At the PBEsol level, a neutral vacancy on the Al sublattice (site 2 of 3) in W2MoAl3N6 (space group P3m1, No. 156) (supercell of 48 atoms) (remark: doubtful) shows a total spin magnetic moment of the cell of 1.459 Bohr magnetons and a maximum spin magnetic moment on a single atom of 0.361 Bohr magnetons.

At the r2SCAN level, Sc5Sb3PSe (space group Cm, No. 8) shows a ρ of 5.014 g/cc, a mean nearest-neighbor separation of 2.749 angstrom, a cell parameter a of 12.66 angstrom, a cell length b of 5.727 angstrom, a cell length c of 8.992 angstrom and a lattice angle β of the conventional cell of 134.7 deg.

According to N12-SX, Ca2Pb4TeSe3S2 (space group Pmm2, No. 25) has a median optical excitation energy of 3.800 eV.

At the PBEsol level, CsTiSeS2 (space group P-1, No. 2) shows a heat of formation of -1.3 eV per atom.

At the r²SCAN+SOC level, Ta4Rh5(100) (space group I4/mmm, No. 139) (slab thickness = 8.4 Å) shows a work function φ of 4.2 eV.

At the r2SCAN level, SnGeSi14C4 (space group Pm, No. 6) shows a DOS within ~0.4 eV of E_F of 0.061 states/eV per atom and a GeSi7C2–SnSi7C2 mixing energy (R3m endmembers as reference) of -2.038 meV/atom.

At the HSE06 level, CdHg2SeTe2(010) (space group Cmc2_1, No. 36) (slab thickness = 7.8 Å) shows an electron affinity of 4.0 eV.

At the PBEsol level, the (010) surface of GaAlN2 (space group Pna21) (12.6 Å film) shows an E_surf of 2.2 J/m².

At the BEEF-vdW level, Cl replacing Se (next to 2 Ga and 2 In) in ordered In1.5Ga1.5Se4 (space group R-3m, No. 166) (1 out of 16) (remark: doubtful: it includes the strain energy of another functional's geometry) shows a substitutional energy of -0.5 eV.

At the PBEsol level, KGeF2I (space group P21/m) shows a heat of formation of -1.9 eV per atom.

According to PBEsol, In replacing Ga in GaAl2P2Sb (space group I-4m2, No. 119) (1 out of 5) has a substitutional energy of 0.2 eV.

At the LDA level, a two-dimensional structure of ordered Hf0.5Ti0.5S2 (space group C2/m, No. 12) (4L) shows a calculated bandgap energy of 0.3 eV.

According to PBEsol, TiV6Mo5 (space group Cmmm, No. 65) has a heat of formation of -0.1 eV per atom.

According to r²SCAN+D3(BJ)-ATM, RbHgF2Br(010) (space group P2_1/m, No. 11) (slab thickness = 4.8 Å) has a calculated smallest direct gap of 3.233 eV.

At the PBEsol level, Ir replacing Co in ScHfRuCo (space group F-43m, No. 216) (1 out of 8) shows a DOS within ~0.4 eV of E_F of 0.457 states/eV per atom, a spin polarization ratio near the Fermi energy of 7.02 % and a maximum spin magnetic moment on a single atom of 0.203 Bohr magnetons.

According to PBEsol, a neutral Sc-on-Sn antisite defect in Sc3SnN2 (space group P6_3/mmc, No. 194) (supercell of 36 atoms) has a DOS within ~0.4 eV of E_F of 0.402 states/eV per atom.

At the HSE06+D3(BJ) level, ordered MoSe0.5Te1.5 (space group Pm, No. 6) shows a calculated bandgap energy of 0.0 eV.

At the PBEsol level, L12 SnNi3 shows a calculated bandgap energy of 0.0 eV. Experiment gives SnNi3 (P63/mmc) a band gap of 0 eV (metallic, no gap).

At the r2SCAN level, Re replacing Bi in Bi2Ge3O9 (space group P6_3/m, No. 176) (1 out of 4) shows a substitutional energy of 3.8 eV.

According to SevenNet-0 (machine-learned potential), a neutral vacancy on the Si sublattice (next to 1 Co, 3 Ni and 6 Si) in V2CoNi2Si4 (space group P3m1, No. 156) (36-atom supercell, referenced to the pure elements) has an E_form of 1.3 eV.

According to HISS, SnZnGe2O6(010) (space group C2/c, No. 15) (slab thickness = 10.2 Å) has a valence band maximum below the vacuum level of 7.1 eV.

At the HSE06+D3(BJ) level, SbTeCl (space group P3m1) shows a calculated widest gap in the density of states around E_F of 1.534 eV and a calculated HOMO-LUMO gap of 1.534 eV.

At the HSE06 level, CdBiS2Cl(010) (space group C2/m, No. 12) (slab thickness = 7.9 Å) shows a calculated bandgap energy of 2.9 eV.

According to PBEsol, LaIn2BiSe4 (space group P2/m, No. 10) has a volume of 29 Å³/atom.